1. Rh₂RuHf₃ in P4/mmm, no. 123: PET-OMat-S (machine-learned potential) atomic volume 17.3 Å³/atom
2. NiCo₂W in P4/mmm, no. 123: PBEsol atomic volume 11.3 Å³/atom
3. Fe₄Lu₃Ge₄ in Immm, no. 71: PBE atomic volume 16.6 Å³/atom
4. K2Sb2SSe3 in P1: PBEsol atomic volume 31.2 Å³/atom
5. Al₂Ga₂N₃Sb in Cm, no. 8: LDA atomic volume 16.3 Å³/atom
6. calcite-type GaBO₃: HSE06 atomic volume 8.6 Å³/atom; vs measured: volume = 8.53 Å³/atom (100 K, diffraction)
7. HgNi₇ in Fm3̄m, no. 225: TM atomic volume 11.6 Å³/atom
8. In₂Se₃S₂ in Cm, no. 8: LDA atomic volume 24.5 Å³/atom
9. GaCuSe₂ in Ibam, no. 72: PET-OMat-S+D3(BJ) (machine-learned potential) atomic volume 20.5 Å³/atom; vs measured: GaCuSe2 (I-42d): volume = 21.76 Å³/atom (293 K, diffraction)
10. H₈Co₃P₂O₁₂ in P2₁/c, no. 14: CHGNet 0.3.0 (machine-learned potential) atomic volume 9.0 Å³/atom
11. InPd₂Pt in P4/mmm, no. 123: LAK atomic volume 17.2 Å³/atom
12. Hf3IrPdIn3 in P-6, +1% biaxial strain in the (11-20) plane: PET-OMat-S (machine-learned potential) atomic volume 20.5 Å³/atom
13. Ga₂MgAg₂Y₂ in P1̄, no. 2, P-1 order: r2SCAN atomic volume 20.9 Å³/atom
14. Cd₄Te₂SSe in Cm, no. 8: PBEsol atomic volume 30.2 Å³/atom
15. Ag₆PO₅Br in F4̄3m, no. 216: LDA atomic volume 15.3 Å³/atom
16. PbGe2Se2Te in P3m1: SCAN atomic volume 26.4 Å³/atom
17. Bi₂FeTa₆ in P6̄2m, no. 189: r2SCAN+rVV10 atomic volume 18.7 Å³/atom
18. Mn₂SrN₃ in Cmcm, no. 63: r2SCAN atomic volume 13.8 Å³/atom
19. NiCoFeMn in I4̄m2, no. 119, at 6 GPa: MEAM (force field) atomic volume 11.2 Å³/atom
20. Ga3AlSe3S in P3m1, at 1.5 GPa: rev-vdW-DF2 atomic volume 23.1 Å³/atom
21. In₃Pt₂ in P3̄m1, no. 164, -1.5% uniaxial strain along [0001]: PET-OMAD-S (machine-learned potential) atomic volume 19.7 Å³/atom
22. AlAuPdHf in F4̄3m, no. 216: MS-PBEl atomic volume 16.8 Å³/atom
23. Bi₂O₂Te in I4/mmm, no. 139, +1% uniaxial strain along [110]: HSE06 atomic volume 20.1 Å³/atom
24. SrB₂PtO₆ in R3̄, no. 148, -3.6% biaxial strain in the (0001) plane: HSE06 atomic volume 11.2 Å³/atom
25. Mo₂AgLuO₈ in P3̄m1, no. 164: r2SCAN+SOC atomic volume 16.4 Å³/atom
26. MoTa₅ in Cmmm, no. 65, at 12 GPa: r2SCAN atomic volume 16.8 Å³/atom
27. AlInP₂ in P4̄m2, no. 115, +1% uniaxial strain along [001]: PBEsol atomic volume 22.8 Å³/atom
28. Hf3Pt2PdAl3 in P-62m: optB88-vdW atomic volume 17.5 Å³/atom
29. B1 NbC: optB88-vdW atomic volume 11.4 Å³/atom; vs measured: volume = 11.16 Å³/atom (diffraction)
30. ScCoBC in Pm, Pm order with 100% unlike pairs: PBEsol atomic volume 10.7 Å³/atom
31. PdK₂H₃Cl in Amm2, no. 38: r2SCAN atomic volume 19.0 Å³/atom
32. LaCuO3 in Pm-3m, at 8 GPa: HSE06 atomic volume 10.8 Å³/atom; vs measured: LaCuO3 (P4/mmm) at ambient pressure: volume = 11.59 Å³/atom (diffraction)